Calculated properties

When TaNb₂WP₄ (R3m, No. 160) is calculated with GGA-PBE, the V/N is 16.5 A^3/atom.
When a sheet of ordered W₀.₅Mo₀.₅O₂ is calculated with LDA, the E_vac − E_VBM is 6.79 eV.
When ReSTe (P6₃mc, No. 186) is calculated with r²SCAN (remark: doubtful: it includes the strain energy of another functional's geometry), the formation energy from the elements is -0.05 eV/atom.
As measured, unstrained AgCl (Fm-3m) has a volume of 21.33 Å³/atom (diffraction). We ran PET-MAD-S 1.6 (machine-learned potential) on rock-salt silver chloride (+1% (001) biaxial strain) and found that its V/N is 21.6 A^3/atom.
When InGaTe3 (C2/m) is calculated with r2SCAN+D4 (remark: doubtful: it includes the strain energy of another functional's geometry), the formation energy from the elements is -0.24 eV/atom.
In the lab, Al2O3 (R-3c) shows a volume of 8.49 Å³/atom (298 K, diffraction). We ran PBE+D3(BJ) on Al₂O₃ (alumina) (R3m, No. 160) and found that its V/N is 9.1 A^3/atom.
We ran GGA-PBE on RuNb₂N₃ (P3̄m1, No. 164) and found that its V/N is 10.4 A^3/atom.
We ran GGA-PBE on 2H-copper gallium oxide and found that its minimum optical phonon frequency ω_min at the Γ point (imaginary modes negative) is 50.77 cm-1, its orientationally averaged electronic relative permittivity εr,∞ is 5.797 and its direction-averaged n(0) is 2.408.
When ScCu2GaO4 (P-3m1) (+3% biaxial strain in the (0001) plane, other dimensions held) is calculated with GGA-PBEsol (remark: doubtful), the direction-averaged hole mass mh (harmonic mean) is 2.782 m_0.
When PbSn (F4̄3m, No. 216) is calculated with MS2, the bulk modulus B is 36 GPa.
We ran GGA-PBEsol on MnAl (manganese aluminum) (Pm3̄m, No. 221) (shear strain of +3% between the [110] and [001] directions) and found that its average distance from each atom to its closest neighbor is 2.489 angstrom, its shortest Mn nearest-neighbour distance is 2.489 angstrom and its longest center-to-vertex distance in the Mn coordination polyhedron is 2.560 angstrom.
We ran SevenNet-l3i5 (machine-learned potential) on HgBa₂CuO₄ (P4/mmm, No. 123) and found that its V/N is 18.9 A^3/atom.